{"compound": "VPt₂S₄Te₂", "space_group": "C2/m", "system": "2D slab, 2 layers", "method": "MS0", "remark": "doubtful", "spin polarisation of the electronic states near the Fermi level [%]": 67.64}
{"compound": "Cr₄AuGeC₂", "space_group": "P6̄m2", "system": "Mo_Cr (site 2 of 2), 1 in 16", "method": "DFT-r2SCAN", "remark": "doubtful", "spin polarisation of the electronic states near the Fermi level [%]": 6.57, "highest spin magnetic moment among all atomic sites [μ_B]": 2.405}
{"compound": "Ni₈Ge", "space_group": "I4/mmm", "system": "neutral Hᵢ, 27-atom cell", "method": "r2SCAN+rVV10", "remark": "doubtful: the average over energy may be far from the value at the Fermi level itself, and can even change the other way", "spin polarisation of the electronic states near the Fermi level [%]": -57.64}
{"compound": "Mg₇TiH₁₆", "space_group": "Fm3̄m", "system": "neutral Ti_Mg (site 2 of 2), 24-atom cell", "method": "TPSS", "remark": "doubtful", "spin polarisation of the electronic states near the Fermi level [%]": -9.87}
{"compound": "ZrVTe₄", "space_group": "P2/m", "method": "rVV10", "spin polarisation of the electronic states near the Fermi level [%]": 63.59, "Voigt–Reuss–Hill shear modulus [GPa]": 17.45, "VRH Young's modulus [GPa]": 44.61, "highest spin magnetic moment among all atomic sites [μ_B]": 1.550, "isotropic Poisson ratio (VRH)": 0.278}
{"compound": "BaCo₂Ge₂(100) surface", "space_group": "I4/mmm", "system": "4.0 Å film", "method": "DFT-r2SCAN", "remark": "doubtful", "spin polarisation of the electronic states near the Fermi level [%]": -3.17}
{"compound": "CmAs(001) surface", "space_group": "Fm3̄m", "system": "11.6 Å film", "method": "DFT-PBEsol", "remark": "doubtful", "spin polarisation of the electronic states near the Fermi level [%]": 20.47}
{"compound": "silver", "space_group": "Fm3̄m", "system": "Fe_Ag, 1 in 27", "method": "DFT-PBEsol", "spin polarisation of the electronic states near the Fermi level [%]": -28.13}
{"compound": "V₂WMoTe₈", "space_group": "Pmm2", "system": "As_Te (next to 2 Mo and 1 V), 1 in 16", "method": "DFT-PBEsol", "remark": "doubtful: the average over energy may be far from the value at the Fermi level itself, and can even change the other way", "spin polarisation of the electronic states near the Fermi level [%]": -14.80}
{"compound": "PtNiCu₂", "space_group": "I4/mmm", "system": "Co_Ni, 1 in 8", "method": "vdW-DF-C09", "remark": "doubtful", "spin polarisation of the electronic states near the Fermi level [%]": -17.33, "net magnetic moment of the simulation cell (spin only) [μ_B]": 3.521}
{"compound": "AgCuAl6", "space_group": "Fm-3m", "system": "Mn substituting for Cu, 1 in 4", "method": "HSE12", "remark": "doubtful", "spin polarisation of the electronic states near the Fermi level [%]": -0.09}
{"compound": "infinite-layer SrCuO2", "space_group": "P4/mmm", "system": "Fe substituting for Cu, 1 in 8", "method": "r2SCAN+rVV10", "spin polarisation of the electronic states near the Fermi level [%]": 35.17, "net magnetic moment of the simulation cell (spin only) [μ_B]": 2.911, "highest spin magnetic moment among all atomic sites [μ_B]": 2.918}
{"compound": "Mg15Co", "space_group": "P-6m2", "system": "Zn substituting for Mg (site 5 of 5), 1 in 45", "method": "AM05", "spin polarisation of the electronic states near the Fermi level [%]": -29.36, "highest spin magnetic moment among all atomic sites [μ_B]": 1.141}
{"compound": "HfTiSe₃Te", "space_group": "P2₁/m", "system": "vanadium substituting for Ti, 1 in 4", "method": "r2SCAN+rVV10", "spin polarisation of the electronic states near the Fermi level [%]": 36.87, "net magnetic moment of the simulation cell (spin only) [μ_B]": 1.605, "highest spin magnetic moment among all atomic sites [μ_B]": 1.667}
{"compound": "FeIn₂O₄", "space_group": "I4₁/amd", "method": "DFT-r2SCAN", "spin polarisation of the electronic states near the Fermi level [%]": -90.26, "highest spin magnetic moment among all atomic sites [μ_B]": 3.516}
{"compound": "IrCo₂NiGa₄(112̄0) surface", "space_group": "R3̄m", "system": "4.1 Å film", "method": "DFT-PBEsol", "remark": "doubtful", "spin polarisation of the electronic states near the Fermi level [%]": -39.82}
{"compound": "La₂CrGa₆", "space_group": "Fm3̄m", "method": "DFT-r2SCAN", "remark": "not the ground state", "spin polarisation of the electronic states near the Fermi level [%]": -19.37, "highest spin magnetic moment among all atomic sites [μ_B]": 3.272}
{"compound": "MnFeS₂", "space_group": "P4̄m2", "system": "2D slab, 1 layer", "method": "rVV10", "remark": "doubtful", "spin polarisation of the electronic states near the Fermi level [%]": 56.20, "highest spin magnetic moment among all atomic sites [μ_B]": 2.889}
{"compound": "CoCu2", "space_group": "P-6m2", "system": "(11-20) surface, 3.7 Å film", "method": "HSEsol", "remark": "doubtful", "spin polarisation of the electronic states near the Fermi level [%]": 3.25}
{"compound": "Fe2CoAl", "space_group": "F-43m", "system": "Ge substituting for Al, 1 in 8", "method": "DFT-PBEsol", "remark": "doubtful: the average over energy may be far from the value at the Fermi level itself, and can even change the other way", "spin polarisation of the electronic states near the Fermi level [%]": -3.60}
{"compound": "CoNi₃Cu₂(110) surface", "space_group": "P4mm", "system": "7.0 Å film", "method": "GAM", "remark": "doubtful", "spin polarisation of the electronic states near the Fermi level [%]": -74.64}
{"compound": "RhCo₃(0001) surface", "space_group": "P6₃/mmc", "system": "4.1 Å film", "method": "DFT-r2SCAN", "remark": "doubtful", "spin polarisation of the electronic states near the Fermi level [%]": -53.64}
{"compound": "Ta4Rh5", "system": "(100) film, about 8 Å thick ({110} on the underlying cubic axes), with Co for the outermost Rh", "method": "DFT-HSE06", "spin polarisation of the electronic states near the Fermi level [%]": 8.64}
{"compound": "ErCuSi", "space_group": "P6₃/mmc", "method": "DFT-PBEsol", "spin polarisation of the electronic states near the Fermi level [%]": -76.38, "highest spin magnetic moment among all atomic sites [μ_B]": 2.643, "experimental value": "ordered moment = 9.1 μB (for Er, neutron powder diffraction)"}